{"formula": "YSc2N3", "sg": "P-3m1", "xc": "GGA-PBE", "remark": "doubtful", "VRH shear modulus G [GPa]": 137.3, "VRH Young's modulus [GPa]": 329.1, "second-order elastic constant C11 [GPa]": 365.2, "second-order elastic constant C12 [GPa]": 94.21, "second-order elastic constant C13 [GPa]": 84.17, "second-order elastic constant C33 [GPa]": 384.2}
{"formula": "Sn2Si3Ge5", "sg": "R3m", "xc": "GGA-PBE", "formation energy per atom [eV/atom]": 0.09}
{"formula": "AuAg3I4", "sg": "P3m1", "case": "under biaxial strain of -0.5% in the (0001) plane", "xc": "PET-OMAD-S+D3(BJ) (machine-learned potential)", "V/N [A^3/atom]": 28.0}
{"formula": "NaCl-type sodium iodide", "case": "under biaxial strain of -1% in the (111) plane", "observed": "NaI (Fm-3m): density 3.67 g/cm³ (undoped); unstrained NaI (Fm-3m): a = 6.46 Å (300 K)", "xc": "GGA-PBEsol", "length of lattice vector a [Å]": 6.383, "ρ_calc [g cm⁻³]": 3.830, "nearest-neighbor distance averaged over all atoms [Å]": 3.191, "shortest I nearest-neighbour distance [Å]": 3.191, "longest I–X distance (X = first-shell neighbor) [Å]": 3.191, "(111) out-of-plane strain [%]": 0.956}
{"formula": "TiSi2C3", "sg": "P3m1", "xc": "PET-OMat-S (machine-learned potential)", "bulk modulus B0 [GPa]": 184}
{"formula": "Al3Ga3Au2Ir2", "sg": "Pm", "xc": "revPBE", "remark": "doubtful: it includes the strain energy of another functional's geometry", "formation energy per atom [eV/atom]": -0.44}
{"formula": "Sn3S2Se4", "sg": "C2/m", "case": "under biaxial strain of +1% in the (100) plane", "xc": "PBE+D3(BJ)", "calculated energy band gap [eV]": 0.56}
{"formula": "hafnium(III) nitride", "sg": "P63/mmc", "case": "uniaxial [0001] strain of +1.6%", "xc": "WC", "remark": "doubtful", "⟨vF⟩ [10⁵ m/s]": 6.469}
{"formula": "tungsten monophosphide", "sg": "P63mc", "observed": "WP (Pnma): volume 14.39 Å³/atom (diffraction)", "xc": "r²SCAN", "V/N [A^3/atom]": 16.4}
{"formula": "CoV2YH6", "sg": "Amm2", "xc": "DFT-LDA", "V/N [A^3/atom]": 7.6}
{"formula": "InSc2Y2N5", "sg": "I4/mmm", "xc": "PET-OMAD-S (machine-learned potential)", "VRH shear modulus G [GPa]": 121.7, "VRH Young's modulus [GPa]": 296.5, "second-order elastic constant C11 [GPa]": 331.1, "second-order elastic constant C12 [GPa]": 77.69, "second-order elastic constant C13 [GPa]": 104.3, "second-order elastic constant C33 [GPa]": 343.3}
{"formula": "TiSi3O8", "sg": "P-3m1", "case": "P3m1 chemical order, 20% hetero-pairs", "xc": "MACE-MPA-0+D3(BJ) (machine-learned potential)", "E − E(P3m1 order, 50% unlike pairs) [meV/atom]": 6.431}